Calculated properties

Al2 Au3 Mn1 (Cmmm) was studied in DFT (r2SCAN), where its volume equals 16.1 Å³/atom.
Within r2SCAN+rVV10, I2 Se2 Zr1 (C2/m) is found to have a volume of 32.6 Å³/atom.
Within r2SCAN+U+rVV10, Br6 Cr1 Na1 Tl2 (P21/c) is found to have a volume of 29.1 Å³/atom.
Within DFT (r2SCAN), Co3 Pt1 Sc4 (R-3m) is found to have a volume of 16.1 Å³/atom.
Within r2SCAN+rVV10, C5H12N2O (P21/c) is found to have a volume of 7.8 Å³/atom. In the lab, it shows a volume of 8.62 Å³/atom (293 K, diffraction).
Al1 Au3 Ca3 (C2/m) was studied in DFT (r2SCAN), where its volume equals 24.1 Å³/atom.
Ba2 Ca3 Cu4 O11 Tl1 (Pmm2) was studied in DFT (r2SCAN), where its volume equals 13.2 Å³/atom.
C1 Co1 Ga1 Y2 (P4/mmm) was studied in DFT (r2SCAN), where its volume equals 18.3 Å³/atom.